Q: What does GGA-PBEsol give for Mn4Ga2GeC (P-3m1)?
A: The DOS near E$_{F}$ (about ±0.2 eV) is 0.704 states/eV per atom, the spin polarization near E$_{F}$ is -21.45 % and the maximum atom-resolved spin moment is 2.513 μB.

Task: estimate the GGA-PBEsol result for CsLaPbF6 (P3) (P3 order with 60% unlike pairs).
Answer: volume 17 A^3/atom

Experiment gives unstrained Ga0.5In0.5As (alloy, F-43m) a band gap of 0.81 eV.
Task: estimate the PBEsol+D3 result for InGaAs$_{2}$ (P3m1) (biaxially strained by +1.6% in the (10$\bar{1}$0) plane).
Answer: calculated band gap E$_{g}$ 0.0 eV

Task: estimate the r²SCAN result for CoNiP (P4/nmm) (+1.5% biaxial strain in the (100) plane).
Answer: volume 11 A^3/atom

Task: estimate the MACE-MPA-0 (machine-learned potential) result for PtCu$_{5}$Al$_{6}$ (Cmmm) (remark: doubtful: it relaxed to a cell whose proportions differ from the given one's by over 8%).
Answer: lowest zone-center optical phonon frequency (negative if imaginary) -65.72 cm^-1

Q: What does PET-OMat-S (machine-learned potential) give for Ag$_{7}$Si$_{2}$ (P$\bar{3}$m1) (remark: without LO-TO splitting)?
A: The highest-frequency Γ mode without LO–TO splitting is 186 cm^-1.

Q: What does DFT-LDA give for NbIr$_{2}$Co (P4/mmm)?
A: The volume is 13 A^3/atom.

Q: What does PET-MAD-S 1.6+D3(BJ) (machine-learned potential) give for Sr$_{6}$Ca$_{6}$SnSi$_{5}$ (P$\bar{6}$) (+1.5% biaxial (0001) strain at constant perpendicular cell length)?
A: The energy difference ΔE with respect to the unstrained lattice is 3.882 meV per atom and the mean biaxial stress (tension positive) is 1.312 GPa.

Task: estimate the r²SCAN result for Mg$_{4}$PdCu$_{3}$ (P4/mmm).
Answer: elastic constant C$_{33}$ 115.9 GPa, elastic constant C$_{44}$ 68.15 GPa, isotropic Poisson ratio (VRH) 0.268, polycrystalline P-wave velocity 5.184 km s⁻¹, polycrystalline shear wave velocity 2.917 km s⁻¹ and Debye temperature Θ$_{D}$ from the average sound velocity 388.8 K

As measured, unstrained SrTaNO2 (tetragonal perovskite, I4/mcm) has a band gap of 2.1 eV (powder, diffuse reflectance).
Q: What does LC-ωPBE give for SrTaNO2 (Pmc21) (+2% uniaxial strain along [010])?
A: The calculated smallest direct gap is 7.508 eV and the 50th-percentile optical transition energy is 13.93 eV.

Q: What does DFT-LDA give for hcp Ta (P63/mmc) (remark: doubtful)?
A: The ⟨v$_{F}$⟩ is 4.881 10⁵ m/s.

Q: What does r2SCAN+rVV10 give for TiMoIrO9 (P4mm)?
A: The net spin moment is 0.0 μ_B/atom.

When unstrained MnAl (τ, P4/mmm) is measured, the ordered moment is 1.94 μB (for Mn).
Task: estimate the HSE result for MnAl (Pm-3m) (+1.5% uniaxial strain along [111]).
Answer: DOS near E$_{F}$ (about ±0.2 eV) 0.316 states/eV per atom, spin polarization near E$_{F}$ -34.82 % and maximum atom-resolved spin moment 3.466 μB

Q: What does Hartree-Fock give for CuGa4AlTe8 (P-42m)?
A: The 50th-percentile optical transition energy is 10.15 eV.

Task: estimate the GGA-PBEsol result for Mg$_{2}$La$_{2}$Sb$_{2}$P (I4/mmm) (remark: without LO-TO splitting).
Answer: highest-frequency Γ mode without LO–TO splitting 532 cm^-1

Task: estimate the r²SCAN result for AgZn$_{2}$GaO$_{4}$ (Aem2).
Answer: volume 13 A^3/atom

Task: estimate the r²SCAN result for Mn$_{2}$FeAl$_{3}$ (P4/mmm) (biaxially strained by +1% in the (001) plane).
Answer: DOS near E$_{F}$ (about ±0.4 eV) 0.604 states/eV per atom and maximum atom-resolved spin moment 2.423 μB

Q: What does r²SCAN give for Ba$_{3}$CaO$_{4}$ (Cmmm) (remark: doubtful: two programs disagree under PBEsol)?
A: The formation enthalpy is -2.8 eV atom⁻¹.

Task: estimate the EAM (force field) result for Mo$_{4}$Ag$_{3}$ (Fmmm) (remark: doubtful: it relaxed to a cell whose proportions differ from the given one's by over 8%).
Answer: volume 17 A^3/atom

Experiment gives C26H12F2N2O4 (P21/c) a volume of 10.64 Å³/atom (295 K, diffraction).
Q: What does SevenNet-0+D3(BJ) (machine-learned potential) give for C$_{26}$H$_{12}$F$_{2}$N$_{2}$O$_{4}$ (P2$_{1}$/c) (remark: doubtful: it relaxed to a cell whose proportions differ from the given one's by over 8%)?
A: The volume is 10 A^3/atom.

Task: estimate the PET-OMAD-S (machine-learned potential) result for NbPt5Zn2 (I4/mmm).
Answer: formation enthalpy -0.6 eV atom⁻¹

Q: What does GGA-PBEsol give for La$_{8}$AsP$_{3}$Sb$_{4}$ (I4/mmm)?
A: The elastic constant C$_{44}$ is 23.43 GPa, the isotropic Poisson ratio (VRH) is 0.261, the polycrystalline P-wave velocity is 4.351 km s⁻¹, the polycrystalline shear wave velocity is 2.476 km s⁻¹ and the Debye temperature Θ$_{D}$ from the average sound velocity is 262.3 K.

Experiment gives unstrained MnCoSi (TiNiSi type, Pnma) an ordered moment of 2.6 μB (for Mn).
Task: estimate the r²SCAN result for TiNiSi-type MnCoSi (biaxially strained by +3% in the (001) plane).
Answer: DOS near E$_{F}$ (about ±0.4 eV) 0.294 states/eV per atom, spin polarization near E$_{F}$ -4.47 % and maximum atom-resolved spin moment 3.511 μB

Task: estimate the GGA-PBEsol result for NbW$_{8}$ (I4/mmm) (biaxially strained by -3% in the (001) plane).
Answer: volume 15 A^3/atom

Task: estimate the MACE-MPA-0 (machine-learned potential) result for Sr$_{2}$LuFeO$_{6}$ (Fm$\bar{3}$m) (biaxially strained by +2% in the (001) plane) (remark: not the ground state).
Answer: energy difference ΔE with respect to the unstrained lattice 7.532 meV per atom and mean biaxial stress (tension positive) 4.404 GPa

Task: estimate the GGA-PBEsol result for Y$_{3}$Te$_{2}$S$_{2}$ (C2/m).
Answer: volume 29 A^3/atom

Q: What does HSE give for GeSi11 (P31m)?
A: The calculated smallest direct gap is 1.425 eV.

Q: What does GGA-PBEsol give for Ge2TeS3 (C2) (+1% uniaxial strain along [010], other dimensions held)?
A: The absorption edge at α = 10 μm⁻¹ is 2.041 eV, the 589 nm reflectivity is 33.70 %, the refractive index n (λ = 589 nm) is 3.665, the absorption index k at 589 nm is 0.589, the refractive index n (λ = 193 nm) is 1.938 and the absorption index k at 193 nm is 1.915.

Q: What does PBEsol+DMFT give for WNi$_{2}$ (I4/mmm)?
A: The maximum long-time d-shell magnetic moment in the paramagnetic phase is 0.051 μB, the largest instantaneous d-shell moment m$_{inst}$ is 1.051 μB and the quasiparticle mass enhancement is 1.190.

Q: What does r²SCAN give for PdAgCuS$_{4}$ (Imma) (remark: doubtful: the average over energy may be far from the value at the Fermi level itself, and can even change the other way)?
A: The DOS near E$_{F}$ (about ±0.4 eV) is 0.440 states/eV per atom.

Measurements on Ga2Al3N5 (alloy, P63mc) find a band gap of 5.0 eV (film, 10 K, band-edge photoluminescence peak).
Task: estimate the HSE result for Ga$_{2}$Al$_{3}$N$_{5}$ (Imm2) (+2.25% [001]/[100] shear strain).
Answer: calculated smallest direct gap 4.409 eV, energy difference ΔE with respect to the unstrained lattice 3.065 meV per atom and shear stress 4.069 GPa

Task: estimate the GGA-PBEsol result for KHCl$_{2}$ (R$\bar{3}$m).
Answer: bulk modulus B 12 GPa